First-principles data

Formula & Space group & System & measured & Method & Remark & VBM depth below vacuum [eV] \\
\hline
strontium difluoride & - & (111)-cut slab, about 10 Å thick, with Cl for the outermost F & - & HSE06 hybrid DFT & - & 9.6 \\
Cd$_2$ZnS$_2$Se & I$\bar{4}$m2 & (100) slab, 6.1 Å film & - & TPSS & - & 5.6 \\
SiGe & C2/c & (001) slab, 13.9 Å film, hydrogen-capped & - & DFT-LDA & - & 4.8 \\
B1 lead monoselenide & - & (001) slab, 9.3 Å film & - & r2SCAN meta-GGA & - & 4.7 \\
SnGeS$_4$ & P2/m & two-dimensional crystal, 3 layers & - & r2SCAN+rVV10 & - & 6.8 \\
HfZrO4 & I-4m2 & (100) surface, 6.0 Å film & - & DFT (PBE) & - & 6.4 \\
MgS$_2$ & R$\bar{3}$m & (11$\bar{2}$0) slab, 10.0 Å film & - & r2SCAN meta-GGA & - & 5.2 \\
AgPAsI & Pmm2 & (110) slab, 5.5 Å film & - & DFT (PBEsol) & - & 4.8 \\
InGaSe$_2$ & R3m & two-dimensional crystal, 2 layers & - & HSE06@PBE & doubtful & 6.1 \\
Ag$_2$HgSiTe$_4$ & I$\bar{4}$2m & (100) slab, 9.4 Å film & - & r2SCAN meta-GGA & - & 5.4 \\
Cd2SSe & P4/mmm & (110) surface, 5.5 Å film & - & revPBE & - & 5.1 \\
ditantalum pentoxide & Pmmn & (010) slab, 19.5 Å film & - & DFT (PBE) & - & 5.6 \\
WSeTe & - & neutral antisite selenium on the tellurium sublattice in a sheet, 36-atom cell & - & DFT (PBEsol) & doubtful & 4.9 \\
germanium monophosphide & - & two-dimensional crystal & - & DFT (PBE) & - & 5.7 \\
diantimony triselenide & Pnma & two-dimensional crystal, 3 layers & Sb2Se3 (orthorhombic, Pbnm setting, Pnma): ionisation energy = 5.13 eV ((100) face, XPS valence band edge and secondary electron cut-off) & HSE06@PBE & - & 5.3 \\
magnesium metavanadate & C2/m & (010) slab, 5.2 Å film & - & HSEsol & - & 8.8 \\
Bi$_3$SbTe$_6$ & - & neutral vacant tellurium site (site 1 of 6) in a sheet, 20-atom cell & - & DFT (PBE) & - & 4.9 \\
CdHgSSe & R3m & (11$\bar{2}$0) slab, 4.2 Å film & - & DFT-LDA & - & 5.9 \\
Pb$_6$S$_5$Se & P$\bar{3}$m1 & (10$\bar{1}$0) slab, 3.6 Å film & - & HSE06 hybrid DFT & - & 4.9 \\
titanium(IV) oxide-II & Pbcn & (010) slab, 10.9 Å film & TiO2 (phase not stated): ionisation energy = 7.3 eV & DFT (PBE) & - & 7.1 \\
Au2O3 & Fdd2 & (010) surface, 9.6 Å film & - & DFT (PBEsol) & - & 6.6 \\
Hg$_2$SeTe & R3m & (11$\bar{2}$0) slab, 9.1 Å film & - & DFT (PBEsol) & - & 5.1 \\
Pb$_4$SnSeTe$_4$ & Imm2 & (100) slab, 4.6 Å film & - & revPBE & - & 4.3 \\
KAlF4 & I-4m2 & (100) surface, 7.3 Å film & - & DFT-LDA & - & 9.4 \\